Simulation summary

ordered In0.2Ga0.8As (I-4) by DFT-PBEsol (remark: without LO-TO splitting) → highest zone-center phonon frequency 259 cm-1
Ga3P2Sb (Cm) by DFT-PBEsol (remark: without LO-TO splitting) → highest zone-center phonon frequency 361 cm-1; vs observed: Ga3P2Sb (alloy, F-43m): highest zone-centre phonon 335 cm⁻¹ (film, Raman scattering)
K4Pd2S3O3 (Cm) by GW (G0W0@r²SCAN) → calculated band gap 1.6 eV
FeOCl-type hafnium nitride chloride by r²SCAN50 → calculated smallest direct gap 6.070 eV; vs observed: HfNCl (R-3m): smallest direct gap 4.0 eV (powder, optical spectroscopy)